Calculated properties

According to PBEsol+DMFT, MoRu2Co (space group P-6m2) has a largest local d moment surviving at long times in the paramagnet of 0.781 Bohr magnetons, a largest instantaneous d-shell magnetic moment of 1.761 Bohr magnetons and a quasi-particle mass in units of the bare band mass of 1.725.
According to r2SCAN+SOC, monoclinic Li3TaO4 (space group No. 13) has a calculated maximum gap around the Fermi energy of 5.049 eV and a calculated highest occupied to lowest unoccupied eigenvalue gap of 5.049 eV. Experiment gives Li3TaO4 (alloy, Fm-3m) a band gap of 4.65 eV.
At the HSE level, a neutral arsenic vacancy (site 2 of 2) in monoclinic Y6As3TeS2 (space group No. 12) (36-atom supercell) shows a density of states within about 0.4 eV of the Fermi energy of 0.319 states/eV per atom.
According to GGA-PBEsol, a (101) film of Pt4Ag (about 10 Å thick ({531} on the underlying cubic axes), with Rh for the outermost Pt) (remark: doubtful) has a maximum local spin moment of 0.131 Bohr magnetons.
At the GGA-PBEsol level, cubic LaYAgAl (space group No. 216) shows an enthalpy of formation of -0.30 eV/atom.
According to r2SCAN+D4, the (100) surface of AgIBr2 (space group C2/m) (7.4 Å film) has an electron affinity of 4.89 eV.
According to r²SCAN, the (010) surface of Pb4SnS5 (space group C2/m) (6.2 Å film) has a mean distance to the closest neighbouring atom of 2.722 Å, a z_max − z_min of the slab's atomic positions of 4.060 Å and a shortest interatomic distance d_min of 2.515 Å.
According to r²SCAN, Ca5Ir3S9O3 (space group P-62m) (remark: doubtful: the cells may be in different spin or electronic states, so their differences needn't come from the stated change) has a density of states within about 0.4 eV of the Fermi energy of 0.471 states/eV per atom.
According to GGA-PBEsol, nickel substituting for aluminum in cubic MoAl12 (space group No. 204) (2.08% Ni substitution) has a density of states within about 0.4 eV of the Fermi energy of 0.410 states/eV per atom.
At the r2SCAN+rVV10+SOC level, a neutral aluminum vacancy in cubic IrCuAl2 (space group No. 225) (32-atom supercell, elemental reference states) (remark: doubtful) shows a formation energy of 1.99 eV.
According to GGA-PBEsol, titanium substituting for hafnium in tetragonal HfCoAl2 (space group No. 123) (site fraction 1/8) (remark: doubtful) has a total spin moment ms of the cell of 1.867 Bohr magnetons.
At the GGA-PBEsol level, molybdenum substituting for strontium in orthorhombic SrCu2O3 (space group No. 65) (site fraction 1/6) (remark: doubtful) shows a total spin moment ms of the cell of 1.716 Bohr magnetons.